First-principles data

Q: What does HSE06 give for ZnGeN2 (zinc germanium nitride) (P63/mmc) (remark: doubtful)?
A: The computed smallest direct gap is 0.575 eV.
As measured, ZnGeN2 (Pna21) has a band gap of 3.2 eV (powder, diffuse reflectance at room temperature).

Q: What does r²SCAN give for InAl2B2As5 (R3m) (remark: without LO-TO splitting)?
A: The highest zone-center phonon frequency is 624 cm-1.

Task: estimate the r²SCAN result for NbCoNiAl (F-43m) (at 4.5 GPa).
Answer: volume 12.9 Å³/atom

Task: estimate the r²SCAN result for Be1 Ge2 Sb4 Zn1 (I-4).
Answer: hole mass (harmonic mean over directions) 0.100 m_e

Q: What does RS-DDH give for rhombohedral perovskite potassium niobate ((10-10)-plane biaxial strain: -0.5%)?
A: The computed smallest direct gap is 4.772 eV.

Task: estimate the LDA result for NaAl2S3I (Cm) (-2.25% biaxial strain in the (001) plane).
Answer: computed band gap 2.31 eV

Q: What does MACE-MPA-0 (machine-learned potential) give for AgGaSO5 (C2/c)?
A: The formation energy is -1.36 eV/atom.

Task: estimate the r²SCAN result for Ag1 Ti1 Zr1 (P4/mmm).
Answer: resistivity times mean free path, ρλ (along c) 16.79 10⁻¹⁶ Ω m²